[r²SCAN+U+rVV10] CoWI5 (cobalt tungsten iodide) (space group Ama2, #40): calculated energy gap = 2.16 eV
[HSE06 hybrid DFT] PdCl2 (space group Imma): calculated energy gap = 2.28 eV
[r2SCAN meta-GGA] Li2Cd2Se3 (lithium cadmium selenide) (space group P42/nmc, #137): calculated energy gap = 1.67 eV
[HSE06 hybrid DFT] P4 Ru1 Si4 (space group P1, #1): calculated energy gap = 1.37 eV [lab value: optical gap 1.9 eV (at an unstated temperature, by diffuse reflectance)]
[r2SCAN meta-GGA] LiBiO2 (lithium bismuth oxide) (space group P-42m, #111): calculated energy gap = 1.63 eV
[r2SCAN meta-GGA] Nb2WB2 (space group P4/mbm): calculated energy gap = 0.00 eV
[HSE06 hybrid DFT] Cs3KHgSe3 (cesium potassium mercury selenide) (space group P31c, #159): calculated energy gap = 2.54 eV
[r2SCAN meta-GGA] Y-Mn-Co compound Y2Mn2Co15 (space group P63/mmc, #194): calculated energy gap = 0.00 eV
[HSE06 hybrid DFT] CsRbI2 (cesium rubidium iodide) (space group R-3m, #166): calculated energy gap = 4.84 eV
[r²SCANh] KMnO2 (potassium manganese oxide) (space group Pmmn, #59): calculated energy gap = 3.46 eV
[r2SCAN meta-GGA] NaAgMoO4 (space group C2/m): calculated energy gap = 2.35 eV
[r2SCAN meta-GGA] LaAuS2 (lanthanum gold sulfide) (space group P21/c, #14): calculated energy gap = 2.01 eV
[HSE06 hybrid DFT] alpha-LiN3: calculated energy gap = 5.07 eV
[DFT (PBE)] spinel MnO2: calculated energy gap = 1.40 eV [lab value: MnO2 (P42/mnm): band gap 0.26 eV (powder)]
[HSE06 hybrid DFT] orthorhombic antiperovskite Ba3SiO: calculated energy gap = 0.66 eV [lab value: band gap 0.62 eV (orthorhombic inverse perovskite, ceramic, 300 K, diffuse reflectance)]
[HSE06 hybrid DFT] Rb2SF6 (space group R3m): calculated energy gap = 5.23 eV
[DFT (PBE)] B3 C3 Nb1 (space group Pm-3n, #223): calculated energy gap = 0.00 eV
[r2SCAN meta-GGA] NdZn2Si2 (neodymium zinc silicide) (space group I4/mmm, #139) (remark: 4f levels left out): calculated energy gap = 0.00 eV
[HSE06 hybrid DFT] NaLiY2O4 (sodium lithium yttrium oxide) (space group Pmma, #51): calculated energy gap = 5.93 eV
[HSE06 hybrid DFT] Ba3Bi2O6 (space group I4/mmm): calculated energy gap = 1.09 eV
[HSE06 hybrid DFT] O6 Sr1 Te1 Ti1 (space group P312, #149): calculated energy gap = 4.30 eV
[HSE06 hybrid DFT] RbAlF3 (rubidium aluminum fluoride) (space group Fm-3m, #225): calculated energy gap = 4.69 eV
[HSE06 hybrid DFT] ε-FeO(OH) (space group Pmn21): calculated energy gap = 3.20 eV
[HSE06 hybrid DFT] Sr-Ca-Pb compound SrCaPb (space group P-62m, #189): calculated energy gap = 0.13 eV
[r2SCAN meta-GGA] Ca5 Cl2 O8 (space group C2, #5): calculated energy gap = 3.75 eV
[DD-r²SCANH with spin-orbit coupling] TlSbP2Se6 (space group P21): calculated energy gap = 2.12 eV [lab value: band gap 1.68 eV (powder, diffuse reflectance)]
[HSE06 hybrid DFT] AcCl2F (space group P63/mmc): calculated energy gap = 6.23 eV
[r²SCAN+U] Fe2(SO4)2(OH)·H2O (space group P1, #1): calculated energy gap = 0.95 eV
[r²SCAN+rVV10] La-Be compound LaBe13 (space group Fm-3c, #226): calculated energy gap = 0.00 eV [lab value: band gap 0 eV (a metal, no gap)]
[r²SCAN+rVV10] CuPd2Cl6 (copper palladium chloride) (space group C2/m, #12): calculated energy gap = 0.56 eV
[r2SCAN meta-GGA] Li3Co2RuO6 (space group C2/m): calculated energy gap = 0.72 eV
[HSE06 hybrid DFT] Cr1 S1 Se3 V3 (space group P1, #1): calculated energy gap = 1.66 eV